DFT results

At the DFT (r2SCAN) level, Fe3C4H6S3 [No. 12] shows a ρ of 2.31 g/cc, an energy relative to competing phases of 38 meV atom⁻¹ and a cohesive energy (E_coh) of 4.50 eV per atom.

At the DFT (r2SCAN) level, PdRh6Mo [No. 187] shows an average volume per atom of 14.0 A^3/atom.

According to DFT (r2SCAN), GaSbSe(010) [No. 6] has an ionisation energy of 5.01 eV.

At the DFT (r2SCAN) level, AlMnFe2(110) [No. 139] shows a work function of 4.26 eV.

At the DFT (r2SCAN) level, TaCrN2 [No. 166] shows an average volume per atom of 9.8 A^3/atom.

At the DFT (r2SCAN) level, MoB2O6 [C2] shows a modulus of rigidity of 41 GPa and a Young's modulus of elasticity of 100 GPa.

According to DFT (r2SCAN), Au4Cu2La [No. 7] has a ρ of 13.60 g/cc, an energy relative to competing phases of 24 meV atom⁻¹, a cohesive energy (E_coh) of 4.09 eV per atom and a total density of states (TDOS) at E_F of 0.40 per eV per atom.

At the DFT (r2SCAN) level, MgB50C2 [No. 81] shows an average volume per atom of 7.3 A^3/atom.

According to DFT (r2SCAN), AlOs3Tc4 [No. 6] has a ρ of 14.52 g/cc, an energy relative to competing phases of 65 meV atom⁻¹, a cohesive energy (E_coh) of 6.79 eV per atom and a total density of states (TDOS) at E_F of 0.66 per eV per atom.

At the DFT (r2SCAN) level, Be7C2N2 [I4/mmm] shows an average volume per atom of 7.7 A^3/atom.

At the r²SCAN+rVV10 level, Sc3Si4Bi3 [No. 14] shows a formation enthalpy of -0.47 eV per atom.

According to DFT (r2SCAN), Sc4Mg3Ag3 [Amm2] has a ρ of 4.41 g/cc, an energy relative to competing phases of 33 meV atom⁻¹, a cohesive energy (E_coh) of 3.13 eV per atom and a total density of states (TDOS) at E_F of 0.84 per eV per atom.

At the DFT (r2SCAN) level, W7TaSi16 [No. 139] shows a bulk elastic modulus of 229 GPa.

According to DFT (r2SCAN), Ta3O(0001) [No. 167] has a γ_surf of 2.05 J m-2.

According to r²SCAN+rVV10, Bi3Nd3Na4O10 [No. 2] (nonmagnetic calculation) has an average volume per atom of 16.0 A^3/atom.

At the DFT (r2SCAN) level, Ga2CdO2 [No. 14] shows a computed band-gap energy of 0.00 eV.

At the OFR2 level, CoFeP [No. 189] shows an average volume per atom of 10.6 A^3/atom.

At the DFT (r2SCAN) level, BaBiSnF7 [P21] shows a ρ of 5.98 g/cc, an energy relative to competing phases of 11 meV atom⁻¹ and a cohesive energy (E_coh) of 4.41 eV per atom.

At the DFT (r2SCAN) level, AlCu2S3 [No. 9] shows a modulus of rigidity of 30 GPa and a Young's modulus of elasticity of 81 GPa.

At the diffusion Monte Carlo on cohesion (with LDA's fixed nodes) level, Ca2SBr2 [No. 166] shows an E_coh (DMC) of 4.31 eV per atom.

At the DFT (r2SCAN) level, the (221) surface of Nb6BeSn [Pm-3] shows a γ_surf of 1.90 J m-2.

According to PBEsol+DMFT at 600 K with a fixed double counting, paramagnetic, Zn2Ru6CrV3 [No. 164] (double counting: fixed, bands: pbesol, kelvin: 600) has an energy gap from paramagnetic DMFT of 0.0 eV, a DFT+DMFT mass enhancement factor of 1.68, a DMFT electronic specific heat coefficient per formula unit of 31.7 mJ/(mol K²), a largest long-lived local moment along one axis in paramagnetic DMFT of 1.37 Bohr magnetons and a largest instantaneous local magnetic moment along one axis from DMFT of 2.39 Bohr magnetons.

According to r²SCAN+rVV10, AuCuSeO4 [No. 1] has an energy relative to competing phases of 49 meV atom⁻¹, a cohesive energy (E_coh) of 3.74 eV per atom and a total density of states (TDOS) at E_F of 0.04 per eV per atom.

When NiFe2O4 (Fd-3m) is measured, the bulk modulus is 198.2 GPa (single crystal, from measured single-crystal elastic constants). According to r²SCAN+U, NiFe2O4 [Pma2] has a bulk elastic modulus of 190 GPa.

According to r²SCAN+rVV10, Ta2Cu2Se5 [No. 3] has an average volume per atom of 21.4 A^3/atom.

According to DFT (r2SCAN), Be5Ni4Co [No. 166] has an average volume per atom of 8.6 A^3/atom.

At the DFT (r2SCAN) level, Ti2GaSiN5 [No. 12] shows a net spin moment of 0.00 μB/atom.

According to DFT (r2SCAN), CoMnNa2H6 [No. 225] has an average volume per atom of 9.0 A^3/atom.

At the r²SCAN+rVV10 level, TiVO7N [No. 44] shows an average volume per atom of 13.1 A^3/atom.

According to r²SCAN+rVV10, CuMnOSe [Pmmn] has an average volume per atom of 14.7 A^3/atom.

At the r²SCAN+rVV10 level, InFe3O6 [No. 164] shows an average volume per atom of 11.0 A^3/atom.

At the DFT (r2SCAN) level, VTi2Li2N5 [No. 14] shows an average volume per atom of 10.8 A^3/atom.